Simulation summary

Measurements on Na2O (Fm-3m) find a formation enthalpy of -414.22 kJ/mol (298.15 K). We ran r²SCAN0 on Na2O in Fm-3m and found that its enthalpy of formation is -1.33 eV atom⁻¹. In experiments on Mg3Al2Si3O12 (Ia-3d), the C44 is 91.6 GPa (pyrope, garnet, single crystal, 298 K). When Mg3Al2Si3O12 in Ia-3d is calculated with PBEsol, the stiffness matrix element C33 is 285 GPa, the stiffness matrix element C44 is 87.2 GPa and the stiffness matrix element C66 is 87.2 GPa. As measured, Ti2Ag (I4/mmm) has a = 2.95 Å (MoSi2 type (C11b)). When Ti2Ag in No. 139 is calculated with AM05, the a is 2.895 Å and the unit-cell parameter c is 11.885 Å. Experiment gives Ag2Mo2O7 (P-1) a = 6.091, b = 7.459, c = 7.667 Å (single crystal, 150 K, single-crystal XRD, on the paper's own axes). We ran PBE+U on triclinic Ag2Mo2O7 (remark: it relaxed far from the starting structure) and found that its a is 6.083 Å, its lattice parameter b is 7.944 Å, its unit-cell parameter c is 7.667 Å, its lattice angle α is 116.43 degrees, its interaxial angle β is 93.43 degrees and its angle between the a and b axes is 100.95 degrees. When CeRhAs in No. 62 is calculated with PBEsol, the theoretical bandgap is 0.00 eV. In experiments on BaHo2CuO5 (Pnma), a = 12.182, b = 5.663, c = 7.134 Å (diffraction, on the paper's own axes). When BaHo2CuO5 in Pnma is calculated with r²SCANh, the a is 12.073 Å, the lattice parameter b is 5.623 Å and the unit-cell parameter c is 7.094 Å. When Y2O3 (Ia-3) is measured, the shear modulus is 67 GPa, the Young's modulus is 169 GPa, the Poisson's ratio is 0.3 (cubic, 293 to 1273 K), the C11 is 233 GPa (cubic, single crystal, 298 K) and the C12 is 112.4 GPa (single crystal, 295 K, Brillouin spectroscopy). We ran RPBE on C-type Y2O3 and found that its polycrystalline shear modulus G is 60.7 GPa, its E_iso is 157 GPa, its Poisson's ratio of a randomly oriented polycrystal is 0.296, its stiffness matrix element C11 is 199 GPa, its stiffness matrix element C12 is 93.1 GPa and its stiffness matrix element C13 is 93.1 GPa. In experiments on MoC (P63/mmc), a = 2.932, c = 10.97 Å (γ′, hexagonal, x-ray diffraction). We ran SCAN on gamma'-MoC and found that its a is 3.009 Å and its unit-cell parameter c is 10.592 Å. When KSbSe2 in No. 2 is calculated with r²SCAN0, the a is 6.507 Å, the lattice parameter b is 6.522 Å, the unit-cell parameter c is 12.457 Å, the lattice angle α is 98.27 degrees, the interaxial angle β is 99.03 degrees and the angle between the a and b axes is 102.69 degrees. Measurements on OsSi (P213) find a band gap of 0.34 eV (cubic FeSi type, 300 K). We ran evGW0 on FeSi-type OsSi in P213 (on the r2SCAN structure) and found that its theoretical min. direct gap is 0.89 eV. Experiment gives Y2C (R-3m) a = 3.625, c = 17.964 Å (diffraction). We ran revPBE+D3 on Y2C electride in No. 166 and found that its a is 3.570 Å and its unit-cell parameter c is 18.020 Å. In experiments on Ca2MgSi2O7 (P-421m), the formation enthalpy is -3876.9 kJ/mol, or -3.3484 eV/atom (298 K). We ran PBE+D3 on åkermanite (Ca2MgSi2O7) and found that its enthalpy of formation is -3.04 eV atom⁻¹. We ran vdW-DF3-opt2 on Na2In2GeSe6 in No. 9 and found that its a is 12.758 Å, its lattice parameter b is 8.107 Å, its unit-cell parameter c is 12.871 Å and its interaxial angle β is 109.09 degrees. We ran r2SCAN on monoclinic Al2Mo3O12 and found that its a is 15.445 Å, its lattice parameter b is 9.054 Å, its unit-cell parameter c is 15.405 Å and its interaxial angle β is 109.15 degrees. When sillenite-type Bi12SiO20 is calculated with LDA, the enthalpy of formation is -1.63 eV atom⁻¹. We ran r²SCAN+rVV10 on NaBaP3O9 in No. 19 and found that its theoretical bandgap is 6.33 eV. Experiment gives Nd3Ga3Ge2O10S3 (P-62c) a = 10.016, c = 7.337 Å (hexagonal, single crystal). When Nd3Ga3Ge2O10S3 in No. 190 is calculated with LAK, the a is 10.157 Å and the unit-cell parameter c is 7.429 Å. As measured, NbBr5 (phase not stated) has a band gap of 2.0 eV. We ran LC-ωPBE on NbBr5 in No. 2 (using the r2SCAN-rVV10 relaxed structure) and found that its theoretical bandgap is 7.22 eV. Experimentally, Na2SrGeS4 (R3c) has a volume of 23.15 Å³/atom (296 K, diffraction). We ran LAK on Na2SrGeS4 in No. 161 and found that its mean atomic volume is 23.6 A^3/atom. We ran MS2 on CaZnOS in No. 186 and found that its enthalpy of formation is -1.92 eV atom⁻¹. We ran r2SCAN on K2CuGa3Se6 in No. 15 and found that its a is 11.050 Å, its lattice parameter b is 11.085 Å, its unit-cell parameter c is 20.835 Å and its interaxial angle β is 97.72 degrees. We ran r²SCAN+D4 on thio-LISICON Li4GeS4 and found that its enthalpy of formation is -1.22 eV atom⁻¹. Experiment gives MgWO4 (P2/c) a band gap of 4.06 eV (wolframite, direct, optical absorption). We ran G₀W₀@r²SCAN, plus r²SCAN's shift by spin-orbit coupling on wolframite-type MgWO4 in No. 13 (using the r²SCAN-relaxed structure) and found that its theoretical bandgap is 5.39 eV. In experiments on NaF (Fm-3m), the electronic permittivity is 1.74. When rock salt NaF in No. 225 is calculated with r²SCANh, the high-frequency relative permittivity is 1.79. Experiment gives CsErZnTe3 (Cmcm) a band gap of 2.12 eV (approximate value). When CsErZnTe3 in No. 63 is calculated with HSEsol (remark: 4f levels left out), the theoretical min. direct gap is 2.03 eV. We ran vdW-DF2 on HoPt3 in Pm-3m and found that its enthalpy of formation is -1.10 eV atom⁻¹. When CaMgSi2O6 diopside is calculated with LDA, the stiffness matrix element C33 is 277 GPa, the stiffness matrix element C44 is 80.6 GPa and the stiffness matrix element C66 is 80.2 GPa. As measured, Tl3AsS4 (Pnma) has a = 8.894, b = 10.855, c = 9.079 Å (diffraction, on the paper's own axes). We ran revPBE+D3 on Tl3AsS4 fangite (remark: D3 may have made this false) and found that its a is 9.193 Å, its lattice parameter b is 11.902 Å and its unit-cell parameter c is 9.594 Å. We ran r²SCANh on La4InSbS9 in P41212 and found that its enthalpy of formation is -1.93 eV atom⁻¹. As measured, V5Ge3 (I4/mcm) has a = 9.55, c = 4.83 Å (W5Si3 type). We ran r2SCAN on V5Ge3 in I4/mcm and found that its a is 9.584 Å and its unit-cell parameter c is 4.824 Å. Experiment gives SrB4O7 (Pmn21) a = 10.706, b = 4.431, c = 4.237 Å (diffraction, on the paper's own axes). We ran LAK on SrB4O7 in Pmn21 and found that its a is 10.761 Å, its lattice parameter b is 4.451 Å and its unit-cell parameter c is 4.260 Å. In experiments on CsCeCdSe3 (Cmcm), the band gap is 2.4 eV (orthorhombic). When CsCeCdSe3 in No. 63 (using the r2SCAN-rVV10 relaxed structure) is calculated with HISS, the theoretical min. direct gap is 3.49 eV.